First-principles data

formula; space group; case; experiment; theory; remark; result
Co2NiSi6; P-3m1, no. 164; -; -; PBEsol; -; "length of lattice vector a 3.773 angstrom; lattice constant c 9.191 angstrom; crystal density 5.056 g/cc; mean nearest-neighbour distance 2.283 angstrom"
SnSSe; P3m1; +2.4% biaxial strain in the (0001) plane; -; r²SCAN+D3(BJ); -; "length of lattice vector a 3.833 angstrom; lattice constant c 29.77 angstrom; crystal density 5.037 g/cc; mean nearest-neighbour distance 2.658 angstrom; shortest Sn nearest-neighbour distance 2.619 angstrom; longest Sn bond length in the first coordination shell 2.714 angstrom"
alpha-cobalt; P63/mmc, no. 194; -; a = 2.5, c = 4.06 Å (hcp), density = 8.71 g/cm³ (hcp, 298 K); PBEsol; -; "length of lattice vector a 2.455 angstrom; lattice constant c 3.970 angstrom; crystal density 9.448 g/cc; mean nearest-neighbour distance 2.439 angstrom; shortest Co nearest-neighbour distance 2.439 angstrom; longest Co bond length in the first coordination shell 2.455 angstrom"
BC8 carbon; -; at 2.5 gigapascals; C (graphite, P63/mmc) at ambient pressure: density = 2.22 g/cm³ (theoretical density); PBE; -; "length of lattice vector a 4.469 angstrom; crystal density 3.576 g/cc; mean nearest-neighbour distance 1.455 angstrom; average distance from the C site to its 4 nearest neighbors 1.585 angstrom"
O4SiSn; P21/c, no. 14; at 4 gigapascals; -; PBEsol; -; "length of lattice vector a 5.239 angstrom; unit cell dimension b 4.527 angstrom; lattice constant c 5.248 angstrom; crystal density 6.030 g/cc; mean nearest-neighbour distance 1.814 angstrom; shortest Sn nearest-neighbour distance 2.010 angstrom"
As3In4P; P-4m2, no. 115; -; -; PBEsol; -; "length of lattice vector a 4.260 angstrom; lattice constant c 12.05 angstrom; crystal density 5.428 g/cc; mean nearest-neighbour distance 2.602 angstrom"
cadmium germanium arsenide; Fdd2, no. 43; -; CdGeAs2 (I-42d): density = 5.612 g/cm³ (X-ray); PBEsol; -; "length of lattice vector a 8.418 angstrom; unit cell dimension b 8.419 angstrom; lattice constant c 11.32 angstrom; crystal density 5.547 g/cc; mean nearest-neighbour distance 2.494 angstrom"
Ba3O9TaTi2; Cmmm, no. 65; -; -; PBEsol; -; "length of lattice vector a 5.672 angstrom; unit cell dimension b 17.01 angstrom; lattice constant c 4.011 angstrom; crystal density 7.144 g/cc; mean nearest-neighbour distance 2.151 angstrom; shortest Ti nearest-neighbour distance 1.979 angstrom"
α-LiAlO2; R-3m; -1% biaxial strain in the (0001) plane; unstrained LiAlO2 (α, R-3m): a = 2.799, c = 14.18 Å, density = 3.401 g/cm³; PBE; -; "length of lattice vector a 2.797 angstrom; lattice constant c 14.37 angstrom; crystal density 3.374 g/cc; mean nearest-neighbour distance 1.966 angstrom; shortest Al nearest-neighbour distance 1.918 angstrom; longest Al bond length in the first coordination shell 1.918 angstrom"
Bi2FeAlO6; Pmm2; -1% biaxial strain in the (001) plane; -; rev-vdW-DF2; not the ground state; "length of lattice vector a 3.651 angstrom; unit cell dimension b 7.291 angstrom; lattice constant c 4.762 angstrom; crystal density 7.818 g/cc; mean nearest-neighbour distance 1.942 angstrom; shortest Bi nearest-neighbour distance 2.300 angstrom"
ScInGa2O6; Cm; -; -; PBE; -; "length of lattice vector a 12.90 angstrom; unit cell dimension b 3.237 angstrom; lattice constant c 6.136 angstrom; crystal density 5.265 g/cc; mean nearest-neighbour distance 1.954 angstrom; angle between the a and c axes of the conventional cell 103.4 deg"
Li6Hf2O7; C2/c; -3% biaxial strain in the (001) plane; Li6Hf2O7 (C2/c): a = 10.416, b = 5.968, c = 10.159 Å (powder X-ray diffraction, on the paper's own axes); PBE; -; "length of lattice vector a 10.11 angstrom; unit cell dimension b 5.800 angstrom; lattice constant c 10.33 angstrom; crystal density 5.681 g/cc; mean nearest-neighbour distance 1.972 angstrom; shortest Li nearest-neighbour distance 1.926 angstrom"
Cd2SeTe; P-4m2, no. 115; biaxial ε_∥ = +1%, (001) plane; -; PBEsol; -; "length of lattice vector a 4.503 angstrom; lattice constant c 6.178 angstrom; crystal density 5.720 g/cc; mean nearest-neighbour distance 2.701 angstrom; shortest Cd nearest-neighbour distance 2.670 angstrom; longest Cd bond length in the first coordination shell 2.793 angstrom"
CsMnPdF5; Imma; -; -; PBE+U; -; "length of lattice vector a 6.790 angstrom; unit cell dimension b 7.806 angstrom; lattice constant c 10.92 angstrom"
cotunnite-type barium iodide; -; -; a = 8.922, b = 5.304, c = 10.695 Å (quoted from Brackett et al., on the paper's own axes), density = 5.15 g/cm³ (printed as specific gravity); PBE; -; "length of lattice vector a 8.990 angstrom; unit cell dimension b 5.443 angstrom; lattice constant c 10.87 angstrom; crystal density 4.885 g/cc; mean nearest-neighbour distance 3.552 angstrom; shortest I nearest-neighbour distance 3.534 angstrom"
monoclinic MnSb2S4; C2/m; -; "a = 12.747, b = 3.799, c = 15.106 Å (single crystal, single-crystal X-ray diffraction, on the paper's own axes); MnSb2S4 (Pnma): density = 4.512 g/cm³ (single crystal, 295 K, X-ray density, single-crystal X-ray diffraction)"; r²SCAN+rVV10; -; "length of lattice vector a 12.57 angstrom; unit cell dimension b 3.802 angstrom; lattice constant c 15.05 angstrom; crystal density 4.316 g/cc; mean nearest-neighbour distance 2.511 angstrom; angle between the a and c axes of the conventional cell 114.0 deg"
Tl; P63/mmc; at 3 GPa; Tl (hcp, P63/mmc) at ambient pressure: a = 3.46, c = 5.52 Å (298 K); PBE; doubtful: the k-mesh, or the interpolation on it, may be too coarse; "length of lattice vector a 3.494 angstrom; lattice constant c 5.391 angstrom; mean nearest-neighbour distance 3.367 angstrom; shortest Tl nearest-neighbour distance 3.367 angstrom; longest Tl bond length in the first coordination shell 3.494 angstrom"
YB6; Pm-3m; -; a = 4.08 Å (CaB6 type), density = 3.72 g/cm³ (cubic); r²SCAN; -; "length of lattice vector a 4.090 angstrom; crystal density 3.732 g/cc; mean nearest-neighbour distance 1.823 angstrom; shortest Y nearest-neighbour distance 3.004 angstrom; longest Y bond length in the first coordination shell 3.004 angstrom"
Hf2Ti3NbN6; C2/m; -; -; r²SCAN; -; "length of lattice vector a 16.06 angstrom; unit cell dimension b 3.100 angstrom; lattice constant c 5.350 angstrom; crystal density 8.954 g/cc; mean nearest-neighbour distance 2.168 angstrom; angle between the a and c axes of the conventional cell 109.3 deg"
Br6Rb2ScTl; Fm-3m, no. 225; at 8 gigapascals; -; PBEsol; -; "length of lattice vector a 10.56 angstrom; crystal density 5.073 g/cc; mean nearest-neighbour distance 2.774 angstrom; average distance from the Rb site to its 12 nearest neighbors 3.737 angstrom"
Pb2S2TeZn; I4mm, no. 107; at 4.5 gigapascals; -; PBE; -; "length of lattice vector a 3.952 angstrom; lattice constant c 20.30 angstrom; crystal density 7.035 g/cc; mean nearest-neighbour distance 2.677 angstrom; shortest S nearest-neighbour distance 2.290 angstrom; longest S bond length in the first coordination shell 2.934 angstrom"
Fe2SSe; P21/m, no. 11; -; -; PBE; -; "length of lattice vector a 6.046 angstrom; unit cell dimension b 3.291 angstrom; lattice constant c 6.575 angstrom; crystal density 6.011 g/cc; mean nearest-neighbour distance 2.329 angstrom; angle between the a and c axes of the conventional cell 109.9 deg"
C3Si2Sn; Cm, no. 8; biaxial ε_∥ = -0.75%, (001) plane; -; PBE; -; "length of lattice vector a 16.86 angstrom; unit cell dimension b 3.236 angstrom; lattice constant c 5.683 angstrom; crystal density 4.788 g/cc; mean nearest-neighbour distance 1.927 angstrom; shortest Sn nearest-neighbour distance 2.086 angstrom"
cobalt rhodite; Fd-3m, no. 227; -; a = 8.495 Å (spinel); PBE+U; -; length of lattice vector a 8.596 angstrom
Ti2CO2; I-4m2; -; -; PBE+D3(BJ); -; "length of lattice vector a 3.274 angstrom; lattice constant c 11.71 angstrom; crystal density 3.697 g/cc; mean nearest-neighbour distance 1.880 angstrom"
Au5CoY3; R-3, no. 148; -; -; PBE; -; "length of lattice vector a 8.477 angstrom; lattice constant c 18.14 angstrom"
TiW; P4/mmm; -; -; PBEsol; -; "length of lattice vector a 2.643 angstrom; lattice constant c 4.573 angstrom; crystal density 12.04 g/cc; mean nearest-neighbour distance 2.643 angstrom"
Pd2InSb; P21; at 4 GPa; -; PBE; -; "length of lattice vector a 5.277 angstrom; unit cell dimension b 5.347 angstrom; lattice constant c 5.270 angstrom; crystal density 10.04 g/cc; mean nearest-neighbour distance 2.782 angstrom; Pd-site bond distance averaged over the first neighbor shell 2.981 angstrom"
CoLu4Sn8; Pmm2, no. 25; biaxial ε_∥ = -0.5%, (001) plane; -; r²SCAN; -; "length of lattice vector a 4.318 angstrom; unit cell dimension b 4.332 angstrom; lattice constant c 16.54 angstrom; crystal density 9.170 g/cc; mean nearest-neighbour distance 2.872 angstrom; shortest Sn nearest-neighbour distance 2.417 angstrom"
GeO8Si2Sn; P3, no. 143; at 6 gigapascals; -; r²SCAN; -; "length of lattice vector a 4.930 angstrom; lattice constant c 9.147 angstrom; crystal density 3.239 g/cc; mean nearest-neighbour distance 1.662 angstrom; shortest Sn nearest-neighbour distance 1.885 angstrom; longest Sn bond length in the first coordination shell 1.926 angstrom"
Nb3V3C4; P4mm; at 2.5 GPa; -; r²SCAN; -; "length of lattice vector a 3.103 angstrom; lattice constant c 12.19 angstrom; crystal density 6.788 g/cc; mean nearest-neighbour distance 2.032 angstrom; V-site bond distance averaged over the first neighbor shell 2.084 angstrom"
Y2CdP2Br2; R3m; -; -; r²SCAN; -; "length of lattice vector a 8.246 angstrom; lattice constant c 20.99 angstrom; crystal density 4.126 g/cc; mean nearest-neighbour distance 2.668 angstrom"